{"formula": "InGa2AlSb2As2", "sg": "Cm", "case": "-3% [001] uniaxial strain", "xc": "PBEsol", "remark": "without LO-TO splitting", "maximum zone-center phonon frequency (no LO-TO splitting) [cm^-1]": 345}
{"formula": "N", "sg": "Cmcm", "case": "+3% [010] uniaxial strain", "expt.": "N2 (Pa-3): optical gap 8.5 eV (film, 6 K, VUV absorption)", "xc": "HSE06+D3", "calculated smallest direct gap [eV]": 9.653, "energy relative to the unstrained structure [meV per atom]": -0.053, "tension-positive uniaxial stress [GPa]": 0.137}
{"formula": "FeSi-type CoSi", "case": "+1.2% [110] uniaxial strain", "xc": "HSE06", "calculated energy band gap [eV]": 0.00}
{"formula": "BaSbO3", "sg": "R-3", "case": "-2.25% biaxial strain parallel to (11-20)", "xc": "PBEsol", "wavenumber of the lowest-lying optical phonon at the Brillouin zone centre (negative if imaginary) [cm^-1]": 57.59}
{"formula": "CsScS2", "sg": "P63/mmc", "xc": "HISS", "calculated energy band gap [eV]": 3.13}
{"formula": "Ga3PAs2", "sg": "P3m1", "case": "+0.5% [0001] uniaxial strain", "xc": "HSE06", "calculated energy band gap [eV]": 1.69}
{"formula": "PbSnSeTe", "sg": "Amm2", "xc": "r2SCAN+rVV10", "longest Se bond length in the first coordination shell [Å]": 2.674}
{"formula": "CaNbNO2", "sg": "P4mm", "xc": "PBEsol", "remark": "without LO-TO splitting", "maximum zone-center phonon frequency (no LO-TO splitting) [cm^-1]": 834}
{"formula": "Ag2Cu2TiTe4", "sg": "I-42m", "case": "+0.75% biaxial strain in the (001) plane", "xc": "r2SCAN", "calculated energy band gap [eV]": 1.15}
{"formula": "NbRhSn", "sg": "F-43m", "xc": "r2SCAN", "formation enthalpy [eV/atom]": -0.58}
{"formula": "Hf4VS6Se4", "sg": "P3m1", "xc": "LDA", "N(E) within ~0.4 eV of EF [states/eV per atom]": 0.248, "near-EF spin polarization [%]": 60.95, "largest atomic spin magnetic moment [μB]": 1.153}
{"formula": "BaMg5P4", "sg": "P-3m1", "case": "+1.5% [1-100] uniaxial strain", "xc": "DD-r2SCANH", "calculated energy band gap [eV]": 1.76}
{"formula": "MgCdSSe", "sg": "Pmm2", "xc": "HSE03", "calculated smallest direct gap [eV]": 2.425}
{"formula": "Ta4Pd", "sg": "I4/mmm", "xc": "optB86b-vdW", "N(E) within ~0.2 eV of EF [states/eV per atom]": 1.020}
{"formula": "ZrScPd4Zn6", "sg": "I4mm", "xc": "PBEsol", "N(E) within ~0.4 eV of EF [states/eV per atom]": 0.542, "maximum phonon frequency at Γ (simulation cell) [cm^-1]": 231.7, "energy of mixing ΔE_mix (reference states: ScPd2Zn3 and ZrPd2Zn3, both in space group P4mm) [meV per atom]": 10.46}
{"formula": "La3NOS2", "sg": "C2/m", "xc": "PBEsol", "volume per atom [Å³ per atom]": 22.3}
{"formula": "HfTiSi", "sg": "P4/nmm", "xc": "LDA", "volume per atom [Å³ per atom]": 16.3}
{"formula": "InGaAlP3", "sg": "P3m1", "case": "+1.5% biaxial strain parallel to (0001)", "xc": "PET-OMAD-S (machine-learned potential)", "volume per atom [Å³ per atom]": 22.4}
{"formula": "HgCN2", "sg": "P21/c", "xc": "rVV10", "remark": "without LO-TO splitting", "maximum zone-center phonon frequency (no LO-TO splitting) [cm^-1]": 2026}
{"formula": "Ga2Al2BAs5", "sg": "R3m", "xc": "MGGAC", "hole effective mass (harmonic mean over directions) [m_e]": 0.238}
{"formula": "ZrMo2O8", "sg": "C2/c", "case": "-2.4% [010] uniaxial strain", "xc": "HSE06", "calculated smallest direct gap [eV]": 4.435}
{"formula": "HgZn3S2Se2", "sg": "Pm", "case": "+3% strain along the [100] axis, no transverse cell relaxation", "xc": "PBEsol", "energy relative to the unstrained structure [meV per atom]": 7.386, "tension-positive uniaxial stress [GPa]": 3.490}
{"formula": "Cd3ZnTeS3", "sg": "Pmm2", "xc": "DD-r2SCANH+SOC", "calculated energy band gap [eV]": 1.96}
{"formula": "Pb2ZnO3", "sg": "Immm", "xc": "PBEsol", "hole effective mass (harmonic mean over directions) [m_e]": 0.262}
{"formula": "BeO", "sg": "P42/mnm", "case": "+1.5% uniaxial strain along [100]", "expt.": "unstrained BeO (P63mc): static permittivity 6.6", "xc": "PBEsol", "static k value": 7.0}
{"formula": "TaPt2", "sg": "Cmcm", "xc": "r2SCAN+SOC", "N(E) within ~0.2 eV of EF [states/eV per atom]": 0.347}
{"formula": "half-Heusler TiCoAs", "xc": "r2SCAN", "Poisson's ratio (Hill)": 0.264, "polycrystalline longitudinal sound velocity [km s⁻¹]": 6.673, "transverse sound velocity vt of the polycrystalline aggregate [km s⁻¹]": 3.780, "Debye temperature derived from elastic moduli [K]": 514.6}
{"formula": "2H-CrS2", "case": "+5.4% [11-20]/[0001] shear strain", "xc": "HSE06+D3", "calculated smallest direct gap [eV]": 1.417, "energy relative to the unstrained structure [meV per atom]": 0.508, "shear stress [GPa]": 0.135}
{"formula": "ZnSiN2", "sg": "R-3m", "case": "+0.5% uniaxial strain along [11-20]", "xc": "PBEsol on HSE06 bands + SOC", "spherically averaged electron mobility μn (300 K) [cm² V⁻¹ s⁻¹]": 137.5, "electron mobility along the stress direction at 300 K [cm² V⁻¹ s⁻¹]": 142.1, "electron mobility μe at 300 K averaged over directions normal to the stress axis [cm² V⁻¹ s⁻¹]": 135.2}
{"formula": "BaPtSeO6", "sg": "P312", "case": "at the lattice parameters of BaPtTeO6", "xc": "PBEsol", "wavenumber of the lowest-lying optical phonon at the Brillouin zone centre (negative if imaginary) [cm^-1]": 78.39, "mean high-frequency relative permittivity": 5.030, "polarization-averaged long-wavelength refractive index": 2.243, "optical birefringence (extraordinary minus ordinary)": -0.566}
{"formula": "Mg2Sc2Ir4B", "sg": "I4/mmm", "xc": "PET-OMat-S (machine-learned potential)", "B0 [GPa]": 148}
{"formula": "In3Al2GaSb6", "sg": "C2/m", "xc": "r2SCAN", "wavenumber of the lowest-lying optical phonon at the Brillouin zone centre (negative if imaginary) [cm^-1]": 52.58}